Hf2PtNi in Amm2 by DFT (LDA) -> density of states within about 0.2 eV of the Fermi energy 0.572 states/eV per atom, average Fermi velocity 3.717 10⁵ m/s
dimagnesium tricarbide in C2/m by rev-vdW-DF2 -> ΔEf 0.1 eV per atom; vs expt.: Mg2C3 (Pnnm): formation enthalpy 79.5 kJ/mol (quoted from the NIST-JANAF tables)